Computed values

## wurtzite LiBr, uniaxial [1-100] strain of -4.5%, laterally clamped
GGA-PBEsol results
remark: without LO-TO splitting
highest-frequency Γ mode without LO–TO splitting: 359 cm-1
observed: LiBr (Fm-3m): highest zone-centre phonon 170 cm⁻¹ (film, far-infrared transmission)

## In2GaAl3N6 (space group P3m1)
DFT-LDA results
remark: without LO-TO splitting
highest-frequency Γ mode without LO–TO splitting: 742 cm-1

## Mg4AsBr5 (space group #189)
SevenNet-l3i5 (machine-learned potential) results
remark: without LO-TO splitting
highest-frequency Γ mode without LO–TO splitting: 302 cm-1

## LiBiO3 (space group R-3c)
GGA-PBE results
remark: without LO-TO splitting
highest-frequency Γ mode without LO–TO splitting: 585 cm-1